First-principles data

1T-PtSe<sub>2</sub> (space group P-3m1), (0001)-plane biaxial strain: -4.5% by rev-vdW-DF2 (remark: doubtful: it relaxed to a cell whose proportions differ from the given one's by over 8%) => lowest optical phonon at the zone centre (negative if imaginary) 173.0 cm⁻¹
AgGaO<sub>2</sub> (space group P4/mmm) by LDA (remark: doubtful: it includes the strain energy of another functional's geometry) => formation energy -0.81 eV/atom
Fe<sub>2</sub>PBi (space group P-6m2), at 2.5 GPa by PBE (remark: doubtful) => lattice constant a 3.280 Å, lattice constant c 6.596 Å, density 9.501 g/cm³, shortest distance from Bi to its first shell of neighbours 2.780 Å, longest distance from Bi to its first shell of neighbours 2.780 Å, change in volume -2.531 %
Ca<sub>2</sub>CuO<sub>2</sub>Cl<sub>2</sub> (space group I4/mmm) by PBE => theoretical band gap 0.00 eV; vs experimental value: optical gap 2.04 eV (charge-transfer peak in steady-state reflectivity at room temperature)
Pt<sub>6</sub>ZnSn (space group P4/mmm) by WC => density of states within about 0.2 eV of the Fermi level 0.722 states/eV per atom
BaMoSe4 (space group I41/a) by PBEsol (remark: without LO-TO splitting) => highest zone-center phonon frequency 353 cm-1
HfZrBr8 (space group P2) by optB88-vdW (remark: doubtful) => mean electron effective mass 5.09 m_e
CsCl-type ZrRu, (001)-plane biaxial strain: +2.4% by PBEsol => theoretical band gap 0.00 eV
Mo2VSnS8 (space group P-6m2) by PBE+D3(BJ) => density of states within about 0.4 eV of the Fermi level 0.205 states/eV per atom, spin polarisation near the Fermi level -23.07 %, largest spin moment on one atom 0.662 μB
CoCu (space group P4/nmm) by EAM (force field) => bulk modulus 136 GPa
AuCdSn<sub>2</sub> (space group P-6m2) by PBE => lattice constant a 4.551 Å, lattice constant c 11.53 Å, density 8.783 g/cm³, mean distance to the nearest neighbour 2.895 Å, shortest distance from Sn to its first shell of neighbours 2.876 Å, longest distance from Sn to its first shell of neighbours 3.121 Å
PdRu<sub>5</sub>GeSi<sub>5</sub> (space group P4mm) by PBEsol => formation energy -0.44 eV/atom
Ca<sub>2</sub>Sc<sub>2</sub>CAs<sub>2</sub> (space group P-6m2), +3.6% axial strain in the [0001] direction by PBE => lowest optical phonon at the zone centre (negative if imaginary) 72.96 cm⁻¹
Ba<sub>6</sub>GeSnO<sub>2</sub> (space group P4/mmm) by HSE06 => theoretical band gap 0.00 eV
HfTi<sub>3</sub>O<sub>8</sub> (space group C2/m), (100)-plane biaxial strain: +2% by PET-OMAD-S (machine-learned potential) => energy relative to the unstrained cell 8.523 meV/atom, mean in-plane stress, positive in tension 6.378 GPa
NbMoPt<sub>6</sub> (space group P-6m2) by SevenNet-0 (machine-learned potential) (remark: without LO-TO splitting) => highest zone-center phonon frequency 139 cm-1